DFT results

When an isolated sheet of BiSb₃Te₆ (biaxial in-plane strain ε = +1%) is calculated with PBEsol, the electron affinity is 4.49 eV.

When orthorhombic Sc₂In₃AlN₆ [Pmm2, No. 25] is calculated with PET-MAD-S 1.6 (machine-learned potential), the mean atomic volume is 11.5 A^3/atom.

When cubic VGa₃ [Pm3̄n, No. 223] is calculated with PBEsol (remark: not the ground state), the ρ is 6.893 g/cm³.

When orthorhombic ZrTi₂SnO₈ [Imm2, No. 44] is calculated with MS2, the conduction-band effective mass is 0.78 m₀.

We ran r2SCAN+rVV10 on rutile GeO₂ and found that its calculated E_g^dir is 2.284 eV. In experiments on it, the band gap is 4.68 eV (rutile).

When orthorhombic CuTaO₃ [Cmcm, No. 63] is calculated with PW91 (remark: doubtful: it relaxed to a cell whose proportions differ from the given one's by over 8%), the calculated VBM–CBM gap is 1.34 eV. Measurements on CuTaO3 (R-3c) find a band gap of 2.23 eV (powder, diffuse reflectance).

We ran PBE+U on tetragonal BaPbTi₂O₆ [P4/mmm, No. 123] (in the BaPbZr₂O₆ lattice) (remark: doubtful) and found that its hole effective mass (harmonic mean over directions) is 1.659 m₀.

When orthorhombic Ca₂PbSn₅ [Pmmm, No. 47] is calculated with PET-MAD-S 1.6 (machine-learned potential), the mean atomic volume is 27.2 A^3/atom.